Computed values

formula & symmetry & case & experiment & theory & remark & theoretical band gap E$_g$ [eV] \\
\hline
gallium selenide & P6$_3$/mmc & started as wurtzite & GaSe (ε): band gap 2.0 eV (298 K, direct) & DFT (LDA) & - & 0.00 \\
ordered Ge$_{1.5}$Si$_{1.5}$N$_4$ & C2 & +3% biaxial strain in the (001) plane, other dimensions held & - & HSE06@PBE & - & 3.75 \\
Li2S & Fm-3m & on the lattice of Li2Se & - & DFT-PBE & - & 3.45 \\
W$_2$SSe$_2$Te & P3m1 & P3m1 order with 10% unlike pairs & - & r²SCAN+D3(BJ) & doubtful: the gap is so narrow that the bands may be crossed or inverted & 0.07 \\
ZnCd$_2$MgS$_4$ & P3m1 & P3m1 order with 30% unlike pairs & - & HSE06@PBE & - & 2.55 \\
ZnMg$_2$O$_3$ & P$\bar{3}$m1 & +1% biaxial strain in the (0001) plane & - & HSE03 & - & 4.56 \\
W3Mo & P2/m & +0.75% uniaxial strain along [100] & - & DFT (LDA) & - & 0.00 \\
ordered Ba$_{1.5}$Sr$_{0.5}$Bi & Immm & - & - & DFT (LDA) & - & 0.00 \\
ordered SnS$_{1.6}$Se$_{0.4}$ & P3m1 & - & SnS1.6Se0.4 (alloy, P-3m1): band gap 1.9 eV (300 K, piezoreflectance) & PBE+D3(BJ) & - & 0.72 \\
TaTiRu2 & P4/mmm & -1.5% biaxial strain in the (100) plane & - & DFT-PBEsol & - & 0.00 \\
ordered Hf$_{0.5}$Ti$_{0.5}$O$_2$ & C2 & - & Hf0.5Ti0.5O2 (orthorhombic, Pbcn): optical gap 3.42 eV (film, as deposited, indirect allowed transition, XPS Hf:Ti 0.48:0.52, optical absorption) & GLLB-SC & - & 4.71 \\
Ga2Al2SbPAs2 & Aem2 & -1.5% biaxial strain in the (010) plane & - & DFT-HSE06 & - & 1.34 \\
Fe$_3$Ni$_2$Pt & P3m1 & on the lattice of CoNi2Fe3 & - & DFT-PBE & - & 0.00 \\
CaMg2PBi & P3m1 & - & - & WC & - & 0.61 \\
FeSeS & Pmn2$_1$ & -2.4% biaxial strain in the (100) plane & - & TPSS & - & 0.97 \\
Ti$_5$C$_2$N$_3$ & C2/m & +1% biaxial strain in the (001) plane & - & LAK & - & 0.00 \\
spinel Sn3N4 & Fd-3m & - & band gap 1.55 eV (γ, spinel) & HSE06@PBE & - & 1.21 \\
anhydrite (calcium sulfate) & - & +1.6% uniaxial strain along [100], other dimensions held & - & HSE06@PBE & - & 8.06 \\
TiSnPb$_2$O$_6$ & P4/mmm & - & - & r²SCANh & - & 2.90 \\
ZnBeO$_2$ & Pmn2$_1$ & -3% biaxial strain in the (001) plane, other dimensions held & - & HSE06@PBE & - & 4.27 \\
ZnHgMgTe$_3$ & C222 & - & - & PBE0@PBE & - & 2.15 \\
Fe$_2$Co & Fmmm & - & - & DFT-PBE & - & 0.00 \\
GaIn$_3$Se$_3$S & - & freestanding sheet, +0.75% biaxial strain in its plane & - & DFT-PBE & - & 1.60 \\
Cd2PCl & R3m & +2.4% biaxial strain in the (0001) plane, other dimensions held & - & DFT-PBEsol & - & 0.00 \\